Simulation summary

Nb2PdS5 in C2/m, no. 12
functional: DFT (r2SCAN)
average volume of palladium atoms by Bader partitioning: 17.3 Å³
average volume of niobium atoms by Bader partitioning: 12.3 Å³
average volume of sulfur atoms by Bader partitioning: 22.4 Å³

Mg2AgBi in P4/mmm, no. 123
functional: DFT (r2SCAN)
reflectance at 450 nm: 74 %
reflectance at 550 nm: 72 %
reflectance at 633 nm: 76 %
reflectance at 650 nm: 77 %

Y4NiCu3 in Pm, no. 6
functional: DFT (r2SCAN)
remark: metallic, and in good metals electrons carry most of the heat
bulk/shear modulus ratio: 2.73
longitudinal speed of sound: 4.33 km/s
vt: 2.15 km/s
Debye-averaged speed of sound: 2.41 km/s
Debye temperature: 260 K
minimum lattice thermal conductivity: 0.63 W/(m·K)

Ru5Al6 in Immm, no. 71
functional: DFT (r2SCAN)
average volume of ruthenium atoms by Bader partitioning: 24.1 Å³
average volume of aluminum atoms by Bader partitioning: 6.1 Å³

Pt3GaO8 in R-3m
functional: r2SCAN+rVV10
shear modulus G: 43.3 GPa
Young's modulus: 111 GPa
Poisson's ratio: 0.29
density: 9.37 g/cc
bulk modulus −V(∂P/∂V): 53.2 GPa
elastic anisotropy index Aᵁ: 7.8

RbK2GdV2O8 in P-3m1, no. 164
functional: DFT (r2SCAN)
⟨μ_spin(Gd)⟩ including induced moments: 7 μB

Rb2CoFeS4 in Fddd, no. 70
functional: r2SCAN+rVV10
magnetic moment per atom: 0.12 Bohr magnetons per atom

Rb2NiPdCl6 in Fm-3m
functional: r2SCAN+U
electron effective mass: 0.54 mₑ

BaMo(PO4)2 in P-3, no. 147
functional: hybrid DFT (HSE06)
largest unsigned sphere-projected magnetic moment among molybdenum sites: 1.15 μB
measured: BaMo(PO4)2 (C2/m): ordered moment 1.42 μB (for Mo, with a calculated covalent form factor, at 1.5 K, by neutron diffraction, on a powder)

Ba3PuZr2O9 in P-3m1, no. 164
functional: r2SCAN+U
average volume of barium atoms by Bader partitioning: 23.5 Å³
average volume of plutonium atoms by Bader partitioning: 15.3 Å³
average volume of zirconium atoms by Bader partitioning: 9.9 Å³
average volume of oxygen atoms by Bader partitioning: 14.3 Å³

In2Ti5N3 in R-3m, no. 166
functional: DFT (r2SCAN)
shear modulus G: 108 GPa
Young's modulus: 266 GPa
Poisson's ratio: 0.23
density: 6.37 g/cc
bulk modulus −V(∂P/∂V): 166 GPa
elastic anisotropy index Aᵁ: 0.08

MoPt9In2 in P4/mmm, no. 123
functional: DFT (r2SCAN)
DOS at the Fermi level (SOC included): 0.42 per eV per atom